| crystal | space group | case | functional | remark | result | experiment |
|---|---|---|---|---|---|---|
| InGaAlAs3 | Imm2 | (010) slab, film 6.2 angstroms in thickness | DFT-PBE | - | ionization potential 4.86 eV | - |
| MgC2 | I4/mmm | (001) surface, 16.9 Å film | DFT-PBEsol | - | γ_surf 1.08 J/m^2 | - |
| B2 NiAl | Pm-3m | - | DFT-PBEsol | - | mean atomic volume 11.7 Å3/atom | volume 11.96 Å³/atom (diffraction) |
| TaAl | R-3m | (11-20) slab, film 4.4 angstroms in thickness | DFT-PBE | - | mean NN distance 2.747 Å; film thickness (nucleus to nucleus) 2.857 Å; minimum nearest-neighbour distance 2.563 Å | - |
| MgZnO2 | R-3m | (11-20) surface, 5.9 Å film | DFT-PBE | - | calculated Eg (direct) 1.049 eV | MgZnO2 (alloy, P63mc): band gap 4.5 eV (film) |
| SnSiTe | - | sheet | DFT-r2SCAN | - | density of states within about 0.4 eV of the Fermi energy 0.395 states/eV per atom | - |
| MoP | P3m1 | Te_P, 1-in-18 doping, with -0.8% equibiaxial strain parallel to (0001) | DFT-PBE | - | density of states within about 0.4 eV of the Fermi energy 0.387 states/eV per atom | - |
| NbW2 | I4/mmm | (001) slab, film 9.7 angstroms in thickness | DFT-PBEsol | - | density of states within about 0.2 eV of the Fermi energy 1.607 states/eV per atom | - |
| CsCuO | Cmcm | (100) surface, 11.8 Å film | DFT-PBEsol | - | mean NN distance 2.182 Å; film thickness (nucleus to nucleus) 8.943 Å; minimum nearest-neighbour distance 1.818 Å | - |
| wurtzite GaN | - | neutral F_i, +1% biaxial (0001) strain, 36-atom supercell, N-rich conditions | DFT-PBEsol | - | E_f 1.06 eV | - |
| Hf2Zr3NbN6 | P3m1 | Ta_Nb, 1 in every 4 substituted | DFT-PBEsol | - | density of states within about 0.4 eV of the Fermi energy 0.282 states/eV per atom | - |
| ScGaAlN3 | P3m1 | - | DFT (LDA) | - | calculated maximum gap around the Fermi energy 2.509 eV; calculated gap between the highest occupied and lowest unoccupied levels 2.509 eV | - |
| GaAl3Sb4 | R3m | In_Ga, 1 in every 4 substituted | PET-OMat-S (machine-learned potential) | - | energy of substitution 0.17 eV | - |
| In3Ga2P4As | Cm | neutral As_P (site 4 of 4), 30-site supercell, all Δμ = 0 relative to the elemental phases | PBE+D3(BJ) | doubtful: it includes the strain energy of another functional's geometry | E_f 0.00 eV | - |
| Fe2PtPd | Pmmm | (110) surface, 6.5 Å film | DFT-PBEsol | - | work function 5.01 eV | - |
| Cr4S3OBr4 | - | sheet | rev-vdW-DF2 | - | net magnetic moment μ 1.00 μB/atom | - |